Calculated properties

* Al₂Ga₂As₃Sb [#42]: HISS hole mass (harmonic mean over directions) 0.199 m_e
* cesium potassium iodide Cs₃KI₄ [#65]: LDA (remark: doubtful) hole mass (harmonic mean over directions) 0.845 m_e
* strontium iron oxide Sr₂FeO₃ [#71]: HISS (remark: doubtful) lowest optical phonon at the zone centre (negative if imaginary) 107.8 cm⁻¹
* tantalum ruthenium nitride Ta₃RuN₄ [#164]: LDA volume 10.2 Å³ per atom
* CdO [F-43m], at 9 GPa: WC volume 15.0 Å³ per atom [observed: CdO (Fm-3m) at ambient pressure: volume = 12.94 Å³/atom (diffraction)]
* NiAs-type palladium monotelluride: AM05 lowest optical phonon at the zone centre (negative if imaginary) 75.72 cm⁻¹
* W3TeSe8 [R-3m]: r2SCAN+rVV10 density of states within about 0.4 eV of the Fermi level 0.651 states/eV per atom, highest zone-centre vibration of the computed cell 237.8 cm⁻¹
* intermetallic PtAl₄ [#166]: HSE06 (remark: doubtful: it includes the strain energy of another functional's geometry) formation energy -0.38 eV per atom
* francium cesium hydride Fr₂CsH₃ [#139]: PET-MAD-S 1.6 (machine-learned potential) bulk modulus 12 GPa
* tetragonal scheelite bismuth vanadate [#88]: PET-OMAD-S (machine-learned potential) volume 12.6 Å³ per atom [observed: BiVO4 (Pbcn): volume = 13.51 Å³/atom (diffraction)]
* Al4NAs2P [R3m]: HSE06 (remark: without LO-TO splitting) highest zone-center phonon frequency 708 cm⁻¹
* intermetallic MgYAlSn₂ [#156]: PET-OMat-S (machine-learned potential) (remark: without LO-TO splitting) highest zone-center phonon frequency 242 cm⁻¹
* zirconium arsenide Zr₂As [#129]: MACE-MPA-0 (machine-learned potential) lowest optical phonon at the zone centre (negative if imaginary) 102.8 cm⁻¹
* HgZn3Se4 [P-43m]: HSE06 lowest optical phonon at the zone centre (negative if imaginary) 41.79 cm⁻¹
* hafnium titanium selenide HfTiSe₄ [#10], +2% biaxial strain in the (100) plane, other dimensions held: rVV10 lowest optical phonon at the zone centre (negative if imaginary) -89.48 cm⁻¹
* Mo₂Si₃C₅ [#160], -1% biaxial strain in the (0001) plane: r²SCAN lowest optical phonon at the zone centre (negative if imaginary) 76.35 cm⁻¹
* ZnInTlSiTe₄ [#23], +1% uniaxial strain along [100]: LDA volume 27.4 Å³ per atom
* BaBiAsO6 [P312], on the lattice of SrBiAsO6: HSE06 computed band gap 3.31 eV
* BeCsBrCl₂ [#9], +2.4% uniaxial strain along [100], other dimensions held: LDA computed smallest direct gap 4.753 eV
* Mg₂SeS [#123], 3 + 3 superlattice: r²SCAN volume 19.0 Å³ per atom
* sodium indium gallium telluride Na₂InGaTe₄ [#82]: PET-OMAD-S (machine-learned potential) elastic constant C44 8.05 GPa, Poisson's ratio (Hill average) 0.410, longitudinal speed of sound in a polycrystal 2.456 km/s, transverse speed of sound in a polycrystal 0.961 km/s, elastic Debye temperature 98.86 K
* Al4AsBi3 [Pmm2]: PBEsol volume 29.4 Å³ per atom
* CsAuF6 [R-3m], +1% biaxial strain in the (0001) plane: PBEsol energy relative to the unstrained cell 0.309 meV/atom, mean in-plane stress, positive in tension 0.257 GPa
* strontium silver arsenide Sr₂AgAs [#225]: r²SCAN computed smallest direct gap 0.608 eV
* In₂Cu₂PtPdZr₂ [#115]: r²SCAN volume 17.2 Å³ per atom
* MgAl4 [I4/m]: HSE06 (remark: doubtful: it includes the strain energy of another functional's geometry) formation energy 0.02 eV per atom
* Cd₃Mg₂S₄Se [#160]: PBEsol+D3(BJ) computed band gap 1.07 eV
* Cu₂AgAsTe₄ [#121], +1.6% biaxial strain in the (001) plane: PBEsol density of states within about 0.2 eV of the Fermi level 0.302 states/eV per atom, energy relative to the unstrained cell 2.318 meV/atom, mean in-plane stress, positive in tension 0.846 GPa
* strontium disilicide [#194]: PET-OMat-S (machine-learned potential) (remark: without LO-TO splitting) highest zone-center phonon frequency 414 cm⁻¹
* nickel trialuminide [#12], +2% uniaxial strain along [100]: PBEsol (remark: without LO-TO splitting) highest zone-center phonon frequency 394 cm⁻¹
* Al₄N₃As [#25]: r²SCAN (remark: without LO-TO splitting) highest zone-center phonon frequency 682 cm⁻¹
* SnGe₂Si₅ [#121]: r²SCAN formation energy 0.06 eV per atom